First-principles data

* Mn2Pt2SnSb (R3m), Cr substituting for Mn (site 1 of 2), 12.5% Cr: GGA-PBEsol unit-cell edge length a 4.325 Å, c-axis length 21.21 Å, average distance from the dopant site to its 4 nearest neighbors 2.654 Å, relative change in mean atomic volume -0.059 %
* orthorhombic Cr<sub>2</sub>Si<sub>6</sub>W (C222, #21): GGA-PBEsol unit-cell edge length a 4.473 Å, b-axis lattice constant 7.699 Å, c-axis length 6.406 Å, mass density 6.870 g cm⁻³, mean distance to the closest neighbouring atom 2.463 Å, minimum interatomic distance 2.433 Å
* rhombohedral BaCu<sub>2</sub>Ga (R-3m, #166): GGA-PBE unit-cell edge length a 4.332 Å, c-axis length 17.07 Å
* tetragonal ordered Ge<sub>0.25</sub>Si<sub>0.75</sub> (P-4m2, #115), P incorporated on the Si sublattice (next to 4 Si), site fraction 1/24: GGA-PBEsol unit-cell edge length a 3.867 Å, c-axis length 5.473 Å, average distance from the dopant site to its 4 nearest neighbors 2.337 Å, relative change in mean atomic volume -0.843 %
* fct CoPt: GGA-PBEsol unit-cell edge length a 2.657 Å, c-axis length 3.678 Å, mass density 16.24 g cm⁻³, mean distance to the closest neighbouring atom 2.629 Å, minimum interatomic distance 2.629 Å [experimental value: a = 2.691, c = 3.684 Å (diffraction); CoPt (phase not stated): density 15.7 g/cm³ (X-ray density)]
* monoclinic Br<sub>2</sub>I<sub>2</sub>InLi (P2/m, #10), Sn incorporated on the In sublattice, site fraction 1/4: PBE+D3(BJ) unit-cell edge length a 6.670 Å, b-axis lattice constant 4.079 Å, c-axis length 6.871 Å, average distance from the dopant site to its 6 nearest neighbors 2.925 Å, relative change in mean atomic volume 0.108 %
* rock-salt MgS (Fm-3m), P substituting for S, 1 in 27: r²SCAN unit-cell edge length a 5.210 Å, average distance from the dopant site to its 6 nearest neighbors 2.621 Å, relative change in mean atomic volume 0.384 %
* Ge3Si5 (Pm): GGA-PBEsol unit-cell edge length a 6.764 Å, b-axis lattice constant 3.909 Å, c-axis length 6.767 Å, angle β between the conventional lattice vectors a and c 109.4 degrees
* trigonal MgO<sub>6</sub>Zn<sub>5</sub> (P3m1, #156): r²SCAN unit-cell edge length a 3.247 Å, c-axis length 15.59 Å
* Ti4CN3 (R-3m): GGA-PBEsol unit-cell edge length a 2.989 Å, c-axis length 29.32 Å
* monoclinic NbO<sub>8</sub>V<sub>3</sub> (C2/m, #12), Ta incorporated on the Nb sublattice, site fraction 1/4: GGA-PBEsol unit-cell edge length a 9.205 Å, b-axis lattice constant 5.762 Å, c-axis length 4.615 Å, average distance from the dopant site to its 6 nearest neighbors 1.975 Å, relative change in mean atomic volume 0.075 %
* trigonal ordered GaP<sub>0.5</sub>As<sub>0.5</sub> (P3m1, #156): GGA-PBEsol unit-cell edge length a 3.909 Å, c-axis length 6.446 Å
* zinc-blende CuI, S incorporated on the I sublattice, site fraction 1/16: r²SCAN unit-cell edge length a 5.968 Å, average distance from the dopant site to its 4 nearest neighbors 2.196 Å, relative change in mean atomic volume -2.491 %
* α-PbO2-type O<sub>2</sub>Sn (Pbcn, #60), F incorporated on the O sublattice, x_F = 6.25%: r²SCAN unit-cell edge length a 4.771 Å, b-axis lattice constant 5.801 Å, c-axis length 5.299 Å, average distance from the dopant site to its 3 nearest neighbors 2.217 Å, relative change in mean atomic volume 3.010 %
* tetragonal AgSb<sub>2</sub>Y (P4/nmm, #129): GGA-PBEsol unit-cell edge length a 4.292 Å, c-axis length 10.19 Å, mass density 7.794 g cm⁻³, mean distance to the closest neighbouring atom 2.968 Å, minimum interatomic distance 2.850 Å [experimental value: a = 4.276, c = 10.48 Å (polycrystal, quoted from Sologub et al.)]
* monoclinic AgAu<sub>4</sub> (C2/m, #12): GGA-PBEsol unit-cell edge length a 9.574 Å, b-axis lattice constant 2.905 Å, c-axis length 7.077 Å, mass density 17.36 g cm⁻³, mean distance to the closest neighbouring atom 2.880 Å, angle β between the conventional lattice vectors a and c 119.4 degrees
* orthorhombic O<sub>2</sub>Zr (Pbcn, #60): GGA-PBE unit-cell edge length a 4.990 Å, b-axis lattice constant 5.802 Å, c-axis length 5.274 Å
* In3Al2As2Sb3 (Imm2): GGA-PBE unit-cell edge length a 4.435 Å, b-axis lattice constant 4.457 Å, c-axis length 31.43 Å
* monoclinic IrPtSi<sub>4</sub>Ti<sub>2</sub> (Pm, #6), Sc incorporated on the Ti sublattice (site 2 of 2), x_Sc = 12.5%: GGA-PBE unit-cell edge length a 4.683 Å, b-axis lattice constant 3.863 Å, c-axis length 6.546 Å, average distance from the dopant site to its 7 nearest neighbors 2.693 Å, relative change in mean atomic volume 1.104 %
* orthorhombic N<sub>3</sub>NbTi<sub>2</sub> (Pmmm, #47), C incorporated on the N sublattice (site 3 of 4), x_C = 8.33%: r²SCAN unit-cell edge length a 3.046 Å, b-axis lattice constant 4.307 Å, c-axis length 9.157 Å, average distance from the dopant site to its 6 nearest neighbors 2.116 Å, relative change in mean atomic volume 0.498 %
* trigonal SSeSn (P-3m1, #164), Cl incorporated on the Se sublattice, biaxially strained by -0.8% in the ordered crystal's own (0001) plane, 1 out of 8: PBE+D3(BJ) unit-cell edge length a 3.725 Å, c-axis length 11.97 Å, average distance from the dopant site to its 3 nearest neighbors 2.768 Å, relative change in mean atomic volume 0.548 %
* hexagonal C<sub>2</sub>SiTi (P6<sub>3</sub>mc, #186): GGA-PBE unit-cell edge length a 3.192 Å, c-axis length 10.73 Å
* NaLiTi2O4 (C2/m): GGA-PBEsol unit-cell edge length a 10.60 Å, b-axis lattice constant 2.921 Å, c-axis length 5.074 Å, mass density 4.056 g cm⁻³, mean distance to the closest neighbouring atom 2.078 Å, angle β between the conventional lattice vectors a and c 98.70 degrees
* Cr2Al, (110) film, about 8 Å thick: GGA-PBEsol unit-cell edge length a 4.131 Å, b-axis lattice constant 8.574 Å, mean distance to the closest neighbouring atom 2.332 Å, height difference Δz between the highest and lowest atoms 6.638 Å